NbPt5 (#65)
functional: anisotropic Eliashberg theory in r²SCAN
superconducting transition temperature from anisotropic Eliashberg theory with the r2SCAN functional: 0.0 K

Pd5Ge2 (#15)
functional: isotropic Eliashberg theory in r²SCAN
Tc from the isotropic Eliashberg equations using r2SCAN with any SOC correction applied: 0.3 K

PdTl2 (#140)
functional: r2SCAN
average volume per atom: 22.5 Å³ per atom
lab value: volume = 21.58 Å³/atom (diffraction)

Sc3PbC (#221), start: r²SCAN
functional: G0W0 from r²SCAN
G0W0 quasiparticle weight at the Fermi level (r2SCAN starting point): 0.66
G0W0/r2SCAN relative band narrowing at EF: 0.00 %
G0W0 occupied bandwidth (r2SCAN starting point): 5.02 eV

Fe2Co3Ga (#164)
functional: r2SCAN
⟨ε2^inter⟩ (λ = 800–2500 nm): 18.5
mean absorption cross section per unit volume of a small sphere in water at wavelengths from 700 to 1350 nm: 5.1 μm² per μm³
mean absorption cross section per unit volume of a small sphere in water at wavelengths from 400 to 700 nm: 13.1 μm² per μm³

B1 ThSb
functional: r²SCAN+rVV10
net magnetization: 0.00 μB per atom

La3As2Se (#71)
functional: r2SCAN
elastic shear modulus: 42 GPa
Young's modulus of elasticity: 106 GPa

Sr3V5O12 (#230)
functional: r²SCAN+U
average volume per atom: 12.9 Å³ per atom